DFT results

Formula, Space group, System, Functional, Result, measured
tetragonal Al2PSb, "P-4m2, no. 115", -1% (110) biaxial strain, r²SCAN, out-of-plane strain normal to (110) 0.940 %, -
tetragonal barium oxide, "P42/mnm, no. 136", -, GW (G₀W₀@HSE06), computed E_g (direct) 3.406 eV, "BaO (NaCl type, Fm-3m): smallest direct gap 3.98 eV (single crystal, 2 K, direct gap at X point)"
tetragonal Sc4La, "I4/m, no. 87", -, r²SCAN, atomic volume 27.1 Å^3/atom, -
tetragonal SrCuSeF, "P4/nmm, no. 129", uniaxial strain ε = -2% along [110], HISS, computed E_g (direct) 2.972 eV; E(ε) − E(0) 1.586 meV atom⁻¹; uniaxial normal stress (compression negative) -1.403 GPa, "SrCuSeF (P4/nmm): band gap 2.8 eV (film, UV-vis-NIR optical transmission)"
TiMoN, P4/nmm, -, LDA, formation enthalpy -1.36 eV/atom, -
monoclinic InAsS, "P21/m, no. 11", -, PET-OMat-S (machine-learned potential), formation enthalpy -0.32 eV/atom, -
trigonal MgLaCuP2, "P3m1, no. 156", -, LDA, single-crystal elastic constant C13 58.82 GPa; single-crystal elastic constant C33 143.2 GPa; single-crystal elastic constant C44 42.03 GPa; Poisson's ratio (Voigt–Reuss–Hill average) 0.276; v_L (polycrystal) 5.551 km/s; polycrystalline shear wave velocity 3.088 km/s, -
CaHN, Pnma, -, GGA-PBEsol, harmonic mean of the directional hole effective masses 0.619 m₀; VRH shear modulus G 41.84 GPa; Hill-averaged Young's modulus 103.5 GPa; Poisson's ratio (Voigt–Reuss–Hill average) 0.237; v_L (polycrystal) 6.633 km/s, -
monoclinic Fe2Pt3Co, "C2/m, no. 12", -, r²SCAN, magnetic moment per atom 1.65 μ_B/atom, -
rhombohedral CrRu2Sn, "R-3m, no. 166", -, r²SCAN, N(E) within ~0.4 eV of E_F 0.339 states/eV per atom; maximum spin magnetic moment on a single atom 2.633 Bohr magnetons, -
tetragonal BaAl3Si, "I4mm, no. 107", -, PET-MAD-S 1.6 (machine-learned potential), atomic volume 22.3 Å^3/atom, -
trigonal Mg2CoO3, "P-3m1, no. 164", -, PBEsol+DMFT, maximum dynamically screened moment of a d shell in the paramagnetic state 2.880 Bohr magnetons; largest instantaneous d-electron local moment 2.900 Bohr magnetons, -